{"compound": "Pd2SrGe2", "space_group": "#139", "system": "at 8 GPa", "method": "r2SCAN", "average DOS within approximately ±0.2 eV of the Fermi level [states/eV per atom]": 0.540}
{"compound": "WVNa2O6", "space_group": "#34", "method": "PBE+U", "a [Å]": 5.229, "unit cell dimension b [Å]": 5.538, "unit cell dimension c [Å]": 8.529}
{"compound": "ordered Ga0.75Al0.25P", "space_group": "#156", "method": "PBEsol", "volume per atom [Å³/atom]": 20.2}
{"compound": "ordered Mg0.4Zn0.6O", "space_group": "#44", "method": "MACE-MPA-0 (machine-learned potential)", "remark": "without LO-TO splitting", "highest optical phonon frequency at Γ [1/cm]": 550}
{"compound": "ordered In0.5Ga0.5Se", "space_group": "#186", "system": "-1% biaxial strain in the (0001) plane", "method": "PET-OMat-S+D3(BJ) (machine-learned potential)", "ΔE vs. the undeformed cell [meV per atom]": 1.562, "half-trace of the in-plane stress tensor (compression negative) [GPa]": -0.952}
{"compound": "ordered In0.5Ga0.5AlO3", "space_group": "#146", "method": "LDA", "calculated min. direct gap [eV]": 3.329}
{"compound": "ordered Mg0.25Cd0.75SnO2", "space_group": "#156", "system": "on the lattice of MgCd3Zn4O8", "method": "PBEsol", "calculated energy gap [eV]": 0.00}
{"compound": "ordered CdS0.2Se0.4Te0.4", "space_group": "#160", "method": "SevenNet-l3i5 (machine-learned potential)", "G_Hill [GPa]": 13.06, "Young's modulus (Voigt–Reuss–Hill average) [GPa]": 35.30, "second-order elastic constant C11 [GPa]": 60.04, "second-order elastic constant C12 [GPa]": 30.93, "second-order elastic constant C13 [GPa]": 26.59, "second-order elastic constant C33 [GPa]": 67.14}
{"compound": "rutile tin(IV) oxide", "space_group": "#136", "system": "+2.4% biaxial strain in the (110) plane", "method": "rigid-ion Morse (force field)", "ΔE vs. the undeformed cell [meV per atom]": 20.57, "half-trace of the in-plane stress tensor (compression negative) [GPa]": 10.92}
{"compound": "zinc-blende germanium carbide", "space_group": "#216", "system": "-1% biaxial strain in the (001) plane", "method": "GW (G₀W₀@PBE)", "calculated energy gap [eV]": 2.20}
{"compound": "VTiO4", "space_group": "#119", "method": "revTPSS", "average DOS within approximately ±0.2 eV of the Fermi level [states/eV per atom]": 0.529, "electron spin polarization in an energy window around EF [%]": 98.68, "maximum local spin moment [μB]": 1.002}
{"compound": "HfPtSi2", "space_group": "Pmc21", "system": "-2.4% biaxial strain in the (010) plane", "method": "PBE+SOC", "average DOS within approximately ±0.2 eV of the Fermi level [states/eV per atom]": 0.482}
{"compound": "Gd2Y2Fe3C6", "space_group": "R-3m", "method": "PBE+U", "total magnetic moment per atom [μB per atom]": 0.62}
{"compound": "bcc elemental iron", "space_group": "#229", "lab value": "bulk modulus = 169.8 GPa (293 K, soft)", "method": "PET-OMat-S (machine-learned potential)", "bulk modulus B [GPa]": 123}
{"compound": "YFeVO4", "space_group": "P21/m", "method": "PBE+U", "volume per atom [Å³/atom]": 13.2}
{"compound": "RhCo7", "space_group": "#38", "method": "SCAN", "calculated energy gap [eV]": 0.00}
{"compound": "AlGaInN3", "space_group": "#156", "method": "PET-OMat-S (machine-learned potential)", "wavenumber of the lowest-lying optical phonon at the Brillouin zone centre (negative if imaginary) [1/cm]": 57.74}
{"compound": "ordered HfS0.5Se1.5", "space_group": "#156", "system": "+1.2% uniaxial strain along [11-20]", "method": "PBE+D3(BJ)", "remark": "doubtful", "average electron effective mass [m0]": 0.44}
{"compound": "NiAuSe2", "space_group": "#38", "system": "at 1.5 GPa", "method": "PBEsol", "average DOS within approximately ±0.4 eV of the Fermi level [states/eV per atom]": 0.714}
{"compound": "CoIrSi4", "space_group": "#166", "method": "PBEsol", "volume per atom [Å³/atom]": 13.8}
{"compound": "CdZnSnGeO6", "space_group": "R3", "method": "PBEsol", "average electron effective mass [m0]": 0.19}
{"compound": "WAs", "space_group": "#109", "method": "MS2", "volume per atom [Å³/atom]": 15.9}
{"compound": "cubic lead hafnium oxide", "space_group": "#221", "lab value": "PbHfO3 (perovskite, Pbam): band gap = 3.4 eV (optical measurement)", "method": "PBE", "calculated min. direct gap [eV]": 2.484}
{"compound": "CuCaP", "space_group": "#194", "method": "PBE", "remark": "doubtful: the average over energy may be far from the value at the Fermi level itself, and can even change the other way", "average DOS within approximately ±0.2 eV of the Fermi level [states/eV per atom]": 0.087}